{"compound": "C3 Hf2 N1 V2", "space_group": "R-3m", "method": "r2SCAN", "formation energy per atom [eV/atom]": -1.0}
{"compound": "ordered Ba₀.₇₅Ca₀.₂₅S", "space_group": "P4/mmm", "system": "in the Ba₃CaSe₄ lattice", "method": "PBEsol", "theoretical smallest valence-to-conduction band gap at the same k-point [eV]": 2.154}
{"compound": "Cu8 Pd1", "space_group": "I4/mmm", "system": "+2.4% [001] uniaxial strain", "method": "MEAM (force field)", "volume [Å^3/atom]": 12}
{"compound": "C4H6N2O4", "space_group": "P-1", "system": "at 1 GPa", "method": "rVV10", "volume [Å^3/atom]": 8, "lab value": "C4H6N2O4 (P-1) at ambient pressure: volume 9.08 Å³/atom (150 K, diffraction)"}
{"compound": "Pb2SnS3", "space_group": "Immm", "system": "started as Imm2", "method": "RPA@r²SCAN", "remark": "doubtful: it includes the strain energy of another functional's geometry", "formation energy per atom [eV/atom]": -0.6}
{"compound": "CaAgTe2", "space_group": "P4/mmm", "method": "HSE06", "D(E) averaged from about 0.2 eV below to about 0.2 eV above EF [states/eV per atom]": 0.374, "average vF [10⁵ m/s]": 7.217}
{"compound": "Mg1 Mn1 Se2", "space_group": "P-4m2", "system": "+1% (001) biaxial strain", "method": "mTASK", "effective mass of electrons [mₑ]": 0.22}
{"compound": "CrSn2", "space_group": "P6222", "method": "r²SCAN+SOC", "D(E) averaged from about 0.2 eV below to about 0.2 eV above EF [states/eV per atom]": 0.615, "largest local spin magnetic moment μ_spin [Bohr magnetons]": 3.441, "largest orbital moment magnitude on any atom [Bohr magnetons]": 0.018}
{"compound": "B2 CoGa", "space_group": "Pm-3m", "system": "+3.6% [001] uniaxial strain", "method": "PET-OMAD-S (machine-learned potential)", "E_strain [meV/atom]": 1.459, "uniaxial stress (tension positive) [GPa]": 0.833}
{"compound": "Al7 As6 In1 P2", "space_group": "Pm", "method": "PET-OMAD-S (machine-learned potential)", "bulk modulus [GPa]": 69}
{"compound": "Hf1 N2 W1", "space_group": "P-6", "system": "+1.6% (10-10) biaxial strain", "method": "MS1", "D(E) averaged from about 0.4 eV below to about 0.4 eV above EF [states/eV per atom]": 0.174}
{"compound": "Co2 Sn1 Zr2", "space_group": "P4/mbm", "system": "+3% [001] uniaxial strain", "method": "r2SCAN", "volume [Å^3/atom]": 17}
{"compound": "C₆H₄BCl₃N₂Se", "space_group": "C2/m", "method": "HSE06+D3(BJ)", "effective mass of electrons [mₑ]": 2.55}
{"compound": "MnP-type vanadium monosulfide", "method": "PBEsol", "D(E) averaged from about 0.2 eV below to about 0.2 eV above EF [states/eV per atom]": 0.907}
{"compound": "ordered GaP₀.₈Sb₀.₂", "space_group": "R3m", "method": "PET-OMat-S (machine-learned potential)", "elastic modulus C44 [GPa]": 36.69, "Hill-averaged Poisson ratio": 0.245, "hardness (Vickers, empirical estimate) [GPa]": 6.014, "polycrystalline longitudinal sound velocity [km/s]": 5.189, "polycrystalline shear wave velocity [km/s]": 3.014, "θD^el [K]": 352.7}
{"compound": "Mg1 O2 Sn1", "space_group": "Pmmn", "method": "HSE06@PBE", "theoretical smallest valence-to-conduction band gap at the same k-point [eV]": 2.818}